compound  symmetry  case  method  remark  result  lab value
orthorhombic palladium monosilicide  -  (001) biaxial strain, ε = -1.5%  DFT-PBE  -  a 5.532 Å; cell length b 3.421 Å; unit-cell edge length c 6.269 Å; D<sub>calc</sub> 7.532 g/cm³; ⟨d<sub>NN</sub>⟩ 2.446 Å; shortest Pd–X distance (X in the first shell) 2.446 Å  PdSi (Pnma): a = 5.617, b = 3.391, c = 6.153 Å (diffraction, on the paper's own axes); unstrained PdSi (MnP type, Pnma): density 7.693 g/cm³ (X-ray density)
ZrAsBr  -  sheet, +2.4% uniaxial strain in its plane, at right angles to a shortest lattice vector  DFT-PBEsol  doubtful  ionization energy 5.19 eV  -
CoNi<sub>2</sub>Cu  R3m  -  EAM (force field)  without LO-TO splitting  highest phonon wavenumber at q = 0 (without LO–TO splitting) 313 cm⁻¹  -
Pb<sub>2</sub>Hg<sub>3</sub>SeTe<sub>4</sub>  Imm2  -  PET-MAD-S 1.6 (machine-learned potential)  -  ΔH<sub>f</sub> -0.27 eV/atom  -
ordered Sc<sub>0.5</sub>Al<sub>0.5</sub>N  R-3m  +2% [11-20] uniaxial strain  DFT (r2SCAN)  -  a 3.039 Å; unit-cell edge length c 14.72 Å; D<sub>calc</sub> 4.177 g/cm³; ⟨d<sub>NN</sub>⟩ 2.088 Å; shortest N–X distance (X in the first shell) 2.055 Å; distance from nitrogen to the furthest atom in its first coordination sphere 2.216 Å  -
KYSn2O6  Amm2  at 2.5 GPa  DFT-PBEsol  -  hole eff. mass (directional harmonic avg.) 1.581 m0  -
HfTi<sub>2</sub>O<sub>6</sub>  C2  -  DFT-PBE  -  volume 21.5 Å^3/atom  -
LiCuO  C2/c  P = 2.5 GPa  hybrid DFT (HSE06)  -  calculated direct gap E<sub>g</sub>,dir 1.388 eV  -
PtRh4Al5  P4/m  -  PET-OMat-S (machine-learned potential)  -  frequency of the lowest Γ-point optical mode (negative values denote imaginary frequencies) 92.15 cm⁻¹  -
CSi<sub>9</sub>  Cm  -1.2% [001] uniaxial strain  PW91  -  D(E) averaged from about 0.2 eV below to about 0.2 eV above E<sub>F</sub> 0.033 states/eV per atom  -
cinnabar-type cadmium telluride  -  -  B3LYP  doubtful: the step to a band edge, which was taken from another method's bands, may not hold here  calculated direct gap E<sub>g</sub>,dir 1.150 eV  CdTe (F-43m): band gap 1.44 eV
nickel(II) oxide  Fm-3m  (001) biaxial strain, ε = +1.2%  LDA (VWN)  not the ground state; doubtful  D(E) averaged from about 0.2 eV below to about 0.2 eV above E<sub>F</sub> 0.992 states/eV per atom; average band velocity magnitude at E<sub>F</sub> 3.966 10⁵ m/s; largest on-site spin moment 0.000 Bohr magnetons  unstrained NiO (Fm-3m): ordered moment 1.698 μB (for Ni, 300 K, neutron powder diffraction)
Na<sub>3</sub>BrI<sub>2</sub>  P-3m1  +3% biaxial strain parallel to (0001), zero out-of-plane strain  DFT-PBEsol  -  calculated direct gap E<sub>g</sub>,dir 3.296 eV  -
NbCl<sub>2</sub>Br<sub>2</sub>  Cm  P = 3 GPa  PBE+D3(BJ)  -  volume 23.7 Å^3/atom  -
ordered Ga<sub>0.5</sub>Al<sub>0.5</sub>N  P3m1  uniaxial strain ∥ [1-100]: -1.5%, transverse dimensions constant  MACE-MPA-0 (machine-learned potential)  without LO-TO splitting  highest phonon wavenumber at q = 0 (without LO–TO splitting) 709 cm⁻¹  -
W<sub>2</sub>MoReS<sub>8</sub>  P-6m2  under +4.5% shear between [1-100] and [0001]  PBE+D3(BJ)  -  calculated energy gap 0.00 eV  -
TaCrTe4  No. 10  -  LDA (VWN)  -  magnetic moment 0.41 μB/atom  -
ordered InAs<sub>0.5</sub>Sb<sub>0.5</sub>  P3m1  -  DFT (r2SCAN)  without LO-TO splitting  highest phonon wavenumber at q = 0 (without LO–TO splitting) 204 cm⁻¹  -
NiFe  R-3m  +1.5% biaxial strain in the (0001) plane, other dimensions held  DFT-PBE  -  D(E) averaged from about 0.2 eV below to about 0.2 eV above E<sub>F</sub> 0.897 states/eV per atom; average band velocity magnitude at E<sub>F</sub> 3.446 10⁵ m/s; DOS spin polarization near E<sub>F</sub> -58.24 %; largest on-site spin moment 2.523 Bohr magnetons  unstrained Fe0.5Ni0.5 (alloy, Fm-3m): ordered moment 2.54 μB (single crystal, for Fe, 300 K, disordered, neutron scattering)
Co<sub>2</sub>NiSi<sub>6</sub>  I4/mmm  (001) biaxial strain, ε = -1.2%  DFT-PBE  -  calculated energy gap 0.00 eV  -
TiSiO4  Cmmm  +1.6% uniaxial strain along [100]  MACE-MPA-0 (machine-learned potential)  -  volume 9.4 Å^3/atom  -
La<sub>2</sub>YAl<sub>3</sub>O<sub>9</sub>  P4/mmm  (001) biaxial strain, ε = +1.5%  DFT (r2SCAN)  -  ΔE vs. the undeformed cell 5.914 meV per atom; average of the two in-plane principal stresses (tension taken as positive) 5.806 GPa  -
Na2ThF6  P-62m  -  DFT-PBEsol  -  Debye temperature Θ<sub>D</sub> from the average sound velocity 287.0 K  -
ordered CdS<sub>0.6</sub>Se<sub>0.2</sub>Te<sub>0.2</sub>  Imm2  P = 2 GPa  Stillinger-Weber (force field)  -  volume 26.1 Å^3/atom  -